{"compound": "rhombohedral B2AsSb", "space_group": "R3m", "system": "uniaxial [0001] strain of +1.5%", "method": "PBEsol on HSE06 bands+SOC", "300 K electron mobility averaged over x, y and z [cm2/V·s]": 628.8, "electron mobility along the stress direction at 300 K [cm2/V·s]": 708.2, "mean transverse electron mobility (⊥ to the loading axis, 300 K) [cm2/V·s]": 589.1, "μ_h (300 K, directional average) [cm2/V·s]": 3286, "μ_p (∥ stress, 300 K) [cm2/V·s]": 1206, "mean hole mobility transverse to the applied stress at 300 K [cm2/V·s]": 4326}
{"compound": "B1 MgS", "method": "PBEsol on HSE06 bands+SOC", "300 K electron mobility averaged over x, y and z [cm2/V·s]": 138.4}
{"compound": "B2PSb", "space_group": "R3m", "system": "+3% uniaxial strain along [0001]", "method": "PBEsol on HSE06 bands+SOC", "300 K electron mobility averaged over x, y and z [cm2/V·s]": 397.2, "electron mobility along the stress direction at 300 K [cm2/V·s]": 561.2, "mean transverse electron mobility (⊥ to the loading axis, 300 K) [cm2/V·s]": 315.3}
{"compound": "zinc-blende InP", "system": "uniaxial [111] strain of +2%", "experiment": "InP (cubic, -43m, F-43m): electron mobility = 4600 cm²/(V s) (300 K, undoped); unstrained InP (F-43m): hole mobility = 150 cm²/(V s) (295 K)", "method": "PBEsol on HSE06 bands+SOC", "300 K electron mobility averaged over x, y and z [cm2/V·s]": 3875, "electron mobility along the stress direction at 300 K [cm2/V·s]": 4030, "mean transverse electron mobility (⊥ to the loading axis, 300 K) [cm2/V·s]": 3797, "μ_h (300 K, directional average) [cm2/V·s]": 206.2, "μ_p (∥ stress, 300 K) [cm2/V·s]": 89.98, "mean hole mobility transverse to the applied stress at 300 K [cm2/V·s]": 264.2}
{"compound": "trigonal InGaN2", "space_group": "P3m1", "method": "PBEsol on HSE06 bands+SOC", "300 K electron mobility averaged over x, y and z [cm2/V·s]": 1705, "in-plane (basal) electron mobility at 300 K [cm2/V·s]": 1603, "electron mobility μ_e in the c direction at 300 K [cm2/V·s]": 1909, "electron mobility μ_n (avg. in strained plane, T = 300 K) [cm2/V·s]": 1603, "electron drift mobility at 300 K, perpendicular to the strain plane [cm2/V·s]": 1909, "μ_h (300 K, directional average) [cm2/V·s]": 48.36}
{"compound": "zinc-blende GaAs", "space_group": "F-43m", "system": "at 6 GPa", "experiment": "GaAs (F-43m) at ambient pressure: hole mobility = 400 cm²/(V s) (bulk); GaAs (cubic, F-43m) at ambient pressure: electron mobility = 8800 cm²/(V s)", "method": "PBEsol on HSE06 bands+SOC", "300 K electron mobility averaged over x, y and z [cm2/V·s]": 293.1, "μ_h (300 K, directional average) [cm2/V·s]": 520.9}
{"compound": "ScInN2", "space_group": "R-3m", "system": "-2.4% biaxial strain in the (10-10) plane", "method": "PBEsol on HSE06 bands+SOC", "300 K electron mobility averaged over x, y and z [cm2/V·s]": 123.2, "electron mobility μ_n (avg. in strained plane, T = 300 K) [cm2/V·s]": 133.2, "electron drift mobility at 300 K, perpendicular to the strain plane [cm2/V·s]": 103.1, "μ_h (300 K, directional average) [cm2/V·s]": 184.2, "hole mobility at 300 K averaged over directions in the strained plane [cm2/V·s]": 214.2, "hole drift mobility perpendicular to the plane of strain (T = 300 K) [cm2/V·s]": 124.3}
{"compound": "ZnTe", "space_group": "F-43m", "system": "+2% uniaxial strain along [111]", "experiment": "unstrained ZnTe (F-43m): hole mobility = 100 cm²/(V s) (298 K); unstrained ZnTe (sphalerite, F-43m): electron mobility = 340 cm²/(V s) (298 K)", "method": "PBEsol on HSE06 bands+SOC", "300 K electron mobility averaged over x, y and z [cm2/V·s]": 1383, "electron mobility along the stress direction at 300 K [cm2/V·s]": 1438, "mean transverse electron mobility (⊥ to the loading axis, 300 K) [cm2/V·s]": 1355, "μ_h (300 K, directional average) [cm2/V·s]": 234.1, "μ_p (∥ stress, 300 K) [cm2/V·s]": 102.0, "mean hole mobility transverse to the applied stress at 300 K [cm2/V·s]": 300.1}
{"compound": "rock-salt MgO", "system": "shear strain of +2.25% between the [001] and [110] directions", "experiment": "unstrained MgO (rocksalt, Fm-3m): electron mobility = 10 cm²/(V s) (300 K, Hall mobility)", "method": "PBEsol on HSE06 bands+SOC", "300 K electron mobility averaged over x, y and z [cm2/V·s]": 294.9}
{"compound": "zinc-blende ZnS", "space_group": "F-43m", "experiment": "electron mobility = 180 cm²/(V s) (sphalerite, 298 K), hole mobility = 10 cm²/(V s) (β, zincblende)", "method": "PBEsol on HSE06 bands+SOC", "300 K electron mobility averaged over x, y and z [cm2/V·s]": 458.5, "μ_h (300 K, directional average) [cm2/V·s]": 47.53}
{"compound": "tetragonal Sc2AlN3", "space_group": "I4/mmm", "system": "uniaxial [001] strain of +1.5%", "method": "PBEsol on HSE06 bands+SOC", "300 K electron mobility averaged over x, y and z [cm2/V·s]": 483.2, "electron mobility along the stress direction at 300 K [cm2/V·s]": 66.97, "mean transverse electron mobility (⊥ to the loading axis, 300 K) [cm2/V·s]": 691.3, "μ_h (300 K, directional average) [cm2/V·s]": 285.4, "μ_p (∥ stress, 300 K) [cm2/V·s]": 166.3, "mean hole mobility transverse to the applied stress at 300 K [cm2/V·s]": 345.0}
{"compound": "rhombohedral MgZnSe2", "space_group": "R-3m", "system": "uniaxial [0001] strain of -3.6%", "method": "PBEsol on HSE06 bands+SOC", "300 K electron mobility averaged over x, y and z [cm2/V·s]": 173.7, "electron mobility along the stress direction at 300 K [cm2/V·s]": 168.4, "mean transverse electron mobility (⊥ to the loading axis, 300 K) [cm2/V·s]": 176.3, "μ_h (300 K, directional average) [cm2/V·s]": 22.27, "μ_p (∥ stress, 300 K) [cm2/V·s]": 51.21, "mean hole mobility transverse to the applied stress at 300 K [cm2/V·s]": 7.801}